Calculated properties

PET-OMat-S (machine-learned potential) predicts that monoclinic KLaZrTiO₆ (P2/m, No. 10) (at p = 4.5 GPa) has an average volume per atom of 12.9 Å³/atom. PBEsol predicts that trigonal carborundum (SiC) (P3m1, No. 156) ((0001) biaxial strain, ε = -0.75%) has an average volume per atom of 10.2 Å³/atom. Experiment gives unstrained SiC (24-layer polytype, R3m) a volume of 10.37 Å³/atom (diffraction). SCAN gives trigonal WSSe (P3̄m1, No. 164) (remark: doubtful: it includes the strain energy of another functional's geometry) an energy per atom referenced to the P6̄m2 atomic arrangement of -2.006 meV per atom. LDA predicts that monoclinic Mg₂GeSiN₄ (Pc, No. 7) has a hole effective mass (harmonic mean over directions) of 1.624 m_0. PBE gives trigonal Al₆PAs₅ (P3m1, No. 156) a hole effective mass (harmonic mean over directions) of 0.268 m_0. PBE predicts that orthorhombic iron orthovanadate (FeVO₄) (Cmmm, No. 65) has a DOS within ~0.2 eV of EF of 0.660 states/eV per atom, a spin polarisation in the vicinity of the Fermi level of -69.41 % and a largest single-site spin moment (m_max) of 1.296 Bohr magnetons. In experiments on FeVO4 (P-1), the ordered moment is 4.51 μB (for Fe, the largest of three sites, along the ellipse's major axis, at 2 K, by neutron diffraction). r2SCAN predicts that a two-dimensional (2D) nanosheet of NbWSe₄ (biaxially strained in plane by +0.5%) has a work function Φ of 5.50 eV. PBE+D3(BJ) predicts that rock-salt SnSb (Fm-3m) (+0.8% biaxial strain in the (001) plane) (remark: without LO-TO splitting) has a highest Γ-point phonon frequency of 88 cm-1. PBE gives tetragonal PbSnSeTe (P4/mmm, No. 123) (+3.6% (001) biaxial strain, out-of-plane dimension fixed) a ΔE vs. the undeformed cell of 25.68 meV per atom and an average in-plane normal stress (+ tensile, − compressive) of 3.345 GPa. r2SCAN gives orthorhombic Na₂PbPBr (Cmmm, No. 65) an enthalpy of formation of -0.60 eV per atom. PBEsol predicts that a two-dimensional (2D) nanosheet of titanium(IV) selenide (TiSe₂) has a work function Φ of 5.35 eV. r2SCAN+rVV10 gives trigonal GeBi₂Ga₂Te₇ (P3m1, No. 156) (remark: doubtful: the average over energy may be far from the value at the Fermi level itself, and can even change the other way) a DOS within ~0.4 eV of EF of 0.259 states/eV per atom. PBE gives tetragonal AgZr₂ (I4/mmm, No. 139) an average volume per atom of 21.4 Å³/atom. In the lab, AgZr2 (I4/mmm) shows a volume of 21.08 Å³/atom (diffraction). SevenNet-0 (machine-learned potential) gives Zn3Bi2 (Pn-3m) a second-order elastic constant C11 of 36.65 GPa, a second-order elastic constant C12 of 37.80 GPa and a second-order elastic constant C44 of 1.33 GPa. rigid-ion Morse (force field) predicts that Ge3SiO8 (R-3) (+1.2% biaxial strain in the (0001) plane) has a ΔE vs. the undeformed cell of 3.868 meV per atom and an average in-plane normal stress (+ tensile, − compressive) of 5.851 GPa. WC gives hexagonal Fe₂Cu₂InAl (P6̄m2, No. 187) (at p = 5 GPa) a Fermi-level density of states of 1.000 states/eV per atom, a spin polarisation in the vicinity of the Fermi level of -64.96 % and a largest single-site spin moment (m_max) of 2.167 Bohr magnetons. PBEsol predicts that chalcopyrite magnesium silicon diphosphide (uniaxial [001] strain of +1.6%, laterally clamped) has a calculated min. direct gap of 1.243 eV. In experiments on unstrained MgSiP2 (chalcopyrite, I-42d), the band gap is 2.34 eV (UV-vis-NIR transmittance). rigid-ion Morse (force field) gives tetragonal Mg₄ZnO₅ (I4/mmm, No. 139) a second-order elastic constant C44 of 108.4 GPa, a Poisson's ratio (Voigt–Reuss–Hill average) of 0.251, a polycrystalline P-wave velocity of 8.510 km s⁻¹, a transverse wave speed cT in a polycrystalline solid of 4.910 km s⁻¹ and a Debye temperature from elastic constants of 768.1 K. PBEsol gives monoclinic HfO2 (P21/c) (+3% biaxial strain in the (001) plane) an electron effective mass m* of 1.39 m_0. LDA gives a two-dimensional (2D) nanosheet of WNbS₃Se (uniaxially strained in-plane by -0.75%, normal to a shortest lattice vector) a DOS within ~0.2 eV of EF of 0.533 states/eV per atom. PBEsol predicts that a two-dimensional (2D) nanosheet of Ga₂SeTe₂ has an average distance from each atom to its closest neighbor of 2.714 Å, a height difference Δz between the highest and lowest atoms of 6.470 Å, a lattice parameter a of 3.814 Å and a Ga-site bond length averaged over the 6 nearest neighbours of 2.733 Å. PBEsol+D3 predicts that orthorhombic GeSiO₄ (Cmmm, No. 65) (at p = 1.5 GPa) has a calculated energy band gap of 2.75 eV. MACE-MPA-0+D3(BJ) (machine-learned potential) predicts that Ba3HfTi2O9 (Amm2) has an average volume per atom of 13.7 Å³/atom. LDA predicts that GeGa2Te4 (R-3m) has a DOS within ~0.2 eV of EF of 0.359 states/eV per atom, a G_VRH of 12.65 GPa, an isotropic Young's modulus in the Voigt–Reuss–Hill (VRH) scheme of 34.33 GPa, a second-order elastic constant C11 of 83.95 GPa, a second-order elastic constant C12 of 38.85 GPa and a second-order elastic constant C13 of 26.62 GPa.